{"compound": "MgAl2O4", "space_group": "Imma", "system": "substitutional Si on the Al site (6-fold site), sublattice concentration 1/8", "method": "GGA-PBE", "lattice constant a [Å]": 5.775, "lattice constant b [Å]": 5.760, "lattice constant c [Å]": 8.131, "mean distance from the doped site to its 6 nearest neighbours [Å]": 1.862, "change in volume per atom [%]": 0.962}
{"compound": "CsRbPtCl6", "space_group": "F-43m", "method": "r²SCAN", "mean electron effective mass [m_e]": 0.83}
{"compound": "ZrCuSn2", "space_group": "P4/nmm", "method": "GGA-PBEsol", "bulk modulus [GPa]": 105}
{"compound": "Sc2AlN3", "space_group": "Immm", "method": "DFT-LDA", "calculated band gap [eV]": 0.35}
{"compound": "Sn3Ge3Se2STe3", "space_group": "Cm", "method": "GGA-PBE", "remark": "doubtful: the gap is so narrow that the bands may be inverted", "hole mass (harmonic mean over directions) [m_e]": 0.152}
{"compound": "zinc-blende GaAs (110) surface", "space_group": "F-43m", "system": "slab thickness = 4.1 Å", "experiment": "bulk GaAs (sphalerite, F-43m): band gap = 1.42 eV (298 K)", "method": "HSE06@PBE", "calculated band gap [eV]": 2.14}
{"compound": "ordered In0.5Ga0.25Al0.25N (010) surface", "space_group": "Cm", "system": "slab thickness = 6.7 Å", "method": "GGA-PBE", "surface energy [J/m2]": 1.39}
{"compound": "RuCuAl", "space_group": "Fmmm", "method": "r2SCAN+SOC", "density of states within about 0.4 eV of the Fermi level [states/eV per atom]": 0.560}
{"compound": "Pd3Pt5", "space_group": "I4/mmm", "method": "PET-OMat-S (machine-learned potential)", "shear modulus (Hill average) [GPa]": 44.14, "Young's modulus (Hill average) [GPa]": 123.9, "highest zone-centre vibration of the computed cell [cm⁻¹]": 213.2, "energy of mixing from Pt and Pd in the Fm-3m structure [meV/atom]": -44.50, "Poisson's ratio (Hill average)": 0.404, "longitudinal speed of sound in a polycrystal [km/s]": 3.961}
{"compound": "L12 Fe3Pd (111) surface", "system": "slab thickness = 4.3 Å", "method": "r²SCAN", "net magnetic moment [μB/atom]": 2.43}
{"compound": "In2Al2P3Bi", "space_group": "Pm", "system": "neutral Bi-on-In antisite (next to 1 Bi and 3 P), 32-atom cell, from the pure elements", "method": "DFT-LDA", "remark": "doubtful: it includes the strain energy of another functional's geometry", "formation energy [eV]": 1.61}
{"compound": "ordered In0.2Ga0.4Al0.4As", "space_group": "R3m", "method": "DFT-LDA", "remark": "doubtful: the gap is so narrow that the bands may be crossed or inverted", "calculated band gap [eV]": 0.08}
{"compound": "rutile VO2", "space_group": "P4_2/mnm", "experiment": "volume = 9.77 Å³/atom (diffraction)", "method": "GGA-PBEsol", "volume [Å³/atom]": 9.6}
{"compound": "ordered ScGa0.5Al0.5O3", "space_group": "R3", "system": "substitutional Pb on the Sc site (site 1 of 2), sublattice concentration 1/8", "method": "GGA-PBEsol", "substitution energy [eV]": 7.73}
{"compound": "AgInCl4", "space_group": "C2/m", "system": "free-standing 2D crystal, 2-layer-thick film", "method": "PBE+D3(BJ)", "calculated smallest direct gap [eV]": 1.908}
{"compound": "AlCl3", "space_group": "C2/m", "system": "free-standing 2D crystal, 3-layer-thick film", "method": "PBE+rVV10L", "ionization energy [eV]": 7.77}
{"compound": "PdTa2S2Se4", "space_group": "C2/m", "method": "PBE+D3(BJ)", "volume [Å³/atom]": 20.6}
{"compound": "CoNiSi4", "space_group": "R-3m", "system": "substitutional As on the Si site (10-fold site), 25% As doping", "method": "r²SCAN", "density of states within about 0.4 eV of the Fermi level [states/eV per atom]": 0.314}
{"compound": "Ti7C2N5 (100) surface", "space_group": "C2/m", "system": "slab thickness = 9.4 Å", "method": "GGA-PBE", "density of states within about 0.2 eV of the Fermi level [states/eV per atom]": 0.336}
{"compound": "fcc Pt", "system": "neutral N interstitial, pure-element reservoirs, 27-atom supercell", "method": "rSCAN", "remark": "doubtful: it includes the strain energy of another functional's geometry", "formation energy [eV]": 2.31}
{"compound": "ordered Sc0.25In0.5Al0.25N", "space_group": "Cmmm", "method": "revPBE", "remark": "doubtful: it includes the strain energy of another functional's geometry", "formation energy [eV/atom]": -0.30}
{"compound": "ordered In0.25Ga0.75Sb", "space_group": "P-43m", "method": "r²SCAN", "lattice constant a [Å]": 6.241}
{"compound": "ordered Ge0.5Si0.5O2", "space_group": "P2_1/c", "system": "neutral O vacancy (next to 2 Ge and 1 Si), cell size N_atoms = 36", "method": "PBE0@PBE", "calculated widest gap near the Fermi level [eV]": 4.715, "calculated gap between filled and empty levels [eV]": 4.715}
{"compound": "PtAg3Cu4 (11-20) surface", "space_group": "R3m", "system": "slab thickness = 4.1 Å", "method": "r²SCAN", "remark": "doubtful: it includes the strain energy of another functional's geometry", "surface energy [J/m2]": 1.44}